Ti-Fe-Co-Al compound TiFeCoAl (F-43m), temperature: 300 by HSE06 => HSE06 lattice thermal conductivity κ_lat in the c direction at 300 K from the phonon Boltzmann equation 91.26 W/m-K
V-Pd compound V4Pd5 (I4/mmm) by r2SCAN => max. atomic moment 1.54 μB, μ0M 0.00 T, spin polarization ratio at the Fermi energy (absolute value) 0.00 %, min(E_non-FM) − EFM -47 meV per magnetic atom
Ti2CN (R-3m), spin-orbit: if heavy by anisotropic Eliashberg theory in r2SCAN => r2SCAN superconducting critical temperature from the anisotropic Eliashberg equations with any spin–orbit coupling (SOC) correction applied 2.4 K
InSbTe2 (R3m) by Boltzmann equation in the hybrid HSE06+D3 (remark: without scattering by electrons) => max-to-min anisotropy ratio of the phonon thermal conductivity at 300 K from HSE06 BTE calculations 1.04, lowest directional lattice thermal conductivity at 300 K from the Boltzmann transport equation with HSE06 0.94 W/m-K, HSE06 lattice thermal conductivity κ_lat at 300 K, averaged over x, y and z 0.955 W/m-K
HgGeS (P21/m) by HSE06 => channel electron mobility in the transport direction 749 cm² V⁻¹ s⁻¹, channel electron scattering rate Γ_POP due to polar optical phonons 26.9 per ps
Cu-Ga compound CuGa3 (Immm) by linear response in r2SCAN => total EPC strength 0.62
Bi2Fe4O9 (Pbam), (110) surface by r2SCAN+U => surface energy 1.00 J/m^2
BaCuScS3 (Cmcm), temperature: 300 by HSE06 => HSE06 lattice thermal conductivity κ_lat in the c direction at 300 K from the phonon Boltzmann equation 2.42 W/m-K
calcium zirconium nitride (Ca4ZrN4) (P-1) by r2SCAN => K0 93 GPa
ilmenite AgSbO3 (R-3) by HSE06+D3 => calculated energy band gap 1.93 eV; vs measured: band gap = 2.5 eV (ilmenite, ceramic, 300 K, spectroscopic ellipsometry)
rubidium manganese oxide (Rb2Mn3O4) (C2/c), temperature: 300, mass of: Rb, mass: 300.0 by Boltzmann equation in the hybrid HSE06, with Rb's mass set to 300 (remark: without scattering by spins) => lattice thermal conductivity along the b axis at 300 K from the Boltzmann transport equation in HSE06 with the atomic mass of one element changed 1.13 W/m-K, κph parallel to c at 300 K from the Peierls–Boltzmann equation at the HSE06 level, with one element assigned a different mass 1.60 W/m-K
CdGaON (Pca21) by DD-RSH-CAM with spin-orbit coupling => calculated energy by which the lowest direct gap exceeds the band gap with the DD-RSH-CAM functional 0.00 eV